{"formula": "cubic BaF2", "xc": "GW (G0W0 from PBE)", "computed min. direct gap [eV]": 9.764, "measured": "smallest direct gap = 11.0 eV (far-UV reflectance)"}
{"formula": "Al4SSeTe2", "sg": "No. 156", "xc": "PBE+D3(BJ)", "computed min. direct gap [eV]": 1.222}
{"formula": "Ga2TeSe", "case": "sheet, +2% uniaxial strain along a shortest lattice vector, other dimensions held", "xc": "HSE06@PBE", "computed min. direct gap [eV]": 1.753}
{"formula": "CuIn5Se8", "sg": "No. 111", "case": "(001) in-plane biaxial strain of +2%", "xc": "HSEsol", "computed min. direct gap [eV]": 1.000, "measured": "CuIn5Se8 (P-42m): band gap = 1.32 eV (film)"}
{"formula": "AsGa3PSb", "sg": "No. 44", "case": "+1% biaxial (001) strain at constant perpendicular cell length", "xc": "HSE06@PBE", "computed min. direct gap [eV]": 0.899}
{"formula": "TiAsCl", "sg": "P3m1", "xc": "GW (G0W0 from PBEsol)", "computed min. direct gap [eV]": 1.198}
{"formula": "Cd2SSe", "sg": "No. 156", "case": "(0001) in-plane biaxial strain of +1%", "xc": "HSE06@PBE", "computed min. direct gap [eV]": 1.460}
{"formula": "HfZrTi2Se8", "sg": "Pm", "xc": "SCAN", "computed min. direct gap [eV]": 0.615}
{"formula": "CdHg2S5Zn2", "sg": "No. 44", "case": "+1.5% biaxial (010) strain at constant perpendicular cell length", "xc": "DFT (PBE)", "computed min. direct gap [eV]": 0.508}
{"formula": "WMo3O12", "sg": "Pm", "xc": "HSE06@PBE", "computed min. direct gap [eV]": 3.860}
{"formula": "B1 OSr", "case": "+2% [001] uniaxial strain", "xc": "GW (G0W0 from PBE)", "computed min. direct gap [eV]": 4.997, "measured": "unstrained OSr (NaCl type, Fm-3m): smallest direct gap = 5.79 eV (single crystal, 2 K, direct gap at X point)"}
{"formula": "CdTe6Zn5", "sg": "No. 156", "xc": "PBEsol0", "computed min. direct gap [eV]": 2.642}
{"formula": "CdSeTeZn", "sg": "No. 156", "case": "(10-10) in-plane biaxial strain of +1.5%", "xc": "PBEsol+D3(BJ)", "computed min. direct gap [eV]": 0.390}
{"formula": "tetragonal C2Sr", "sg": "No. 139", "case": "+1.5% [110] uniaxial strain", "xc": "HSE06@PBE", "computed min. direct gap [eV]": 3.752}
{"formula": "Ba2ZrPbO6", "sg": "I4/m", "xc": "HSE06@PBE", "computed min. direct gap [eV]": 3.915}
{"formula": "rutile O2Sn", "xc": "DFT-LDA", "computed min. direct gap [eV]": 0.910, "measured": "band gap = 3.5 eV (n-type electrode)"}